We ran r²SCAN+rVV10 on TaCu3 (space group P4/mmm) and found that its average DOS within approximately ±0.4 eV of the Fermi level is 0.562 states/eV per atom.
When Ru₃Rh (space group P6̄m2) is calculated with GGA-PBEsol, the average DOS within approximately ±0.4 eV of the Fermi level is 0.923 states/eV per atom, the shear modulus (VRH average) is 189.2 GPa, the E_Hill is 477.5 GPa, the C11 is 597.9 GPa, the C12 is 198.0 GPa and the C13 is 190.4 GPa.
When the point defect Va(Hf)× in HfTa₂Si₂ (space group P4/mbm) (30 atoms per supercell) is calculated with GGA-PBEsol, the average DOS within approximately ±0.4 eV of the Fermi level is 0.356 states/eV per atom.
We ran GGA-PBEsol on the point defect Mn(Sn) in NiAs-type SnCu (space group P6₃/mmc) (1 out of 16) and found that its average DOS within approximately ±0.4 eV of the Fermi level is 0.340 states/eV per atom, its spin polarisation near the Fermi level is -6.61 %, its cell spin magnetic moment is 4.47 μB and its highest spin magnetic moment among all atomic sites is 4.114 μB.
We ran r²SCAN+D3(BJ)-ATM on the point defect Va(Ti)× (next to 6 Al, 6 Pd and 2 Ti) in Ti₃Pd₂Al₂ (space group R3̄m) (28 atoms per supercell) and found that its average DOS within approximately ±0.4 eV of the Fermi level is 0.517 states/eV per atom, its spin polarisation near the Fermi level is 20.74 %, its cell spin magnetic moment is 13.57 μB and its highest spin magnetic moment among all atomic sites is 1.264 μB.
When the point defect Co(Ni) in Li₂NiIn (space group F4̄3m) (25% Co doping) is calculated with TPSS, the average DOS within approximately ±0.4 eV of the Fermi level is 0.537 states/eV per atom, the spin polarisation near the Fermi level is -10.62 %, the cell spin magnetic moment is 0.815 μB and the highest spin magnetic moment among all atomic sites is 1.211 μB.
We ran r2SCAN meta-GGA on Ta₆AuSb (space group P4̄m2) and found that its average DOS within approximately ±0.4 eV of the Fermi level is 0.873 states/eV per atom.
When La5In2As (space group I4/mcm) is calculated with GGA-PBEsol, the average DOS within approximately ±0.4 eV of the Fermi level is 0.973 states/eV per atom.
We ran vdW-DF3-opt1 on the point defect C(N) in filled beta-Mn-type Mo₃Pd₂N (1 out of 4) and found that its average DOS within approximately ±0.4 eV of the Fermi level is 0.601 states/eV per atom.
We ran r2SCAN meta-GGA on the point defect Pd(Ni) (next to 8 Fe and 4 Ni) in Fe₃PtNi₃ (space group I4mm) (1 out of 15) and found that its average DOS within approximately ±0.4 eV of the Fermi level is 0.847 states/eV per atom, its spin polarisation near the Fermi level is -61.56 %, its cell spin magnetic moment is 54.63 μB and its highest spin magnetic moment among all atomic sites is 3.024 μB.
When CaLa3Te4 (space group Cmmm) is calculated with GGA-PBEsol, the average DOS within approximately ±0.4 eV of the Fermi level is 0.604 states/eV per atom.
When the point defect Ru(Co) (site 1 of 2) in Co₂NiCuAl₄ (space group Pmm2) (1 out of 8) is calculated with r2SCAN meta-GGA, the average DOS within approximately ±0.4 eV of the Fermi level is 0.373 states/eV per atom.
When the point defect Co(Fe) (site 1 of 2) in TaFe₂Pt (space group I4̄m2) (1 out of 18) is calculated with GGA-PBEsol, the average DOS within approximately ±0.4 eV of the Fermi level is 0.873 states/eV per atom, the spin polarisation near the Fermi level is -47.10 %, the cell spin magnetic moment is 31.36 μB and the highest spin magnetic moment among all atomic sites is 2.039 μB.
When Cu₁₂AlGe₃ (space group Im3̄m) is calculated with vdW-DF3-opt2, the average DOS within approximately ±0.4 eV of the Fermi level is 0.311 states/eV per atom.
We ran r2SCAN meta-GGA on the point defect C(B) in ReB2-type tungsten diboride (space group P6₃/mmc) (1 out of 16) and found that its average DOS within approximately ±0.4 eV of the Fermi level is 0.150 states/eV per atom.
We ran DFT-LDA on Y166 (space group P6/mmm) and found that its average DOS within approximately ±0.4 eV of the Fermi level is 0.834 states/eV per atom, its spin polarisation near the Fermi level is -36.21 % and its highest spin magnetic moment among all atomic sites is 3.456 μB. When it is measured, the ordered moment is 1.95 μB (single crystal, for Mn, 1.5 K, single-crystal neutron diffraction).
When CaAuBi (space group Cmc2₁) is calculated with HSE06 hybrid DFT (remark: doubtful: the average over energy may be far from the value at the Fermi level itself, and can even change the other way), the average DOS within approximately ±0.4 eV of the Fermi level is 0.108 states/eV per atom.
We ran r²SCAN+SOC on the point defect Hf(Nb) (7-fold site) in Nb₃B₄ (space group C2/m) (1 out of 15) and found that its average DOS within approximately ±0.4 eV of the Fermi level is 0.274 states/eV per atom.
When a neutral Pd vacancy in YPd4P2 (space group P42/mnm) (28-atom cell) is calculated with r2SCAN meta-GGA, the average DOS within approximately ±0.4 eV of the Fermi level is 0.563 states/eV per atom.
We ran TM on the point defect Ag(Pt) (next to 3 Pt and 3 Te) in mitrofanovite Pt₃Te₄ (space group R3̄m) (1 out of 12) and found that its average DOS within approximately ±0.4 eV of the Fermi level is 0.339 states/eV per atom.
When the point defect Se(S) (site 6 of 8) in Hf₂ZrTaS₈ (space group Cm) (1 out of 16) is calculated with optB86b-vdW, the average DOS within approximately ±0.4 eV of the Fermi level is 0.290 states/eV per atom.
When the point defect Va(Sn)× (9-fold site) in LaRhSn₃ (space group I4mm) (25 atoms per supercell) is calculated with r2SCAN meta-GGA, the average DOS within approximately ±0.4 eV of the Fermi level is 0.379 states/eV per atom.
When the point defect Fe(Co) (site 1 of 2) in C14 NbCo₂ (space group P6₃/mmc) (1 out of 24) is calculated with r2SCAN meta-GGA, the average DOS within approximately ±0.4 eV of the Fermi level is 1.141 states/eV per atom, the spin polarisation near the Fermi level is -19.71 %, the cell spin magnetic moment is 46.7 μB and the highest spin magnetic moment among all atomic sites is 2.813 μB.
We ran TM on CrMn₂Ni₅ (space group I4/mmm) (remark: doubtful) and found that its average DOS within approximately ±0.4 eV of the Fermi level is 0.791 states/eV per atom, its spin polarisation near the Fermi level is -2.96 % and its highest spin magnetic moment among all atomic sites is 3.047 μB.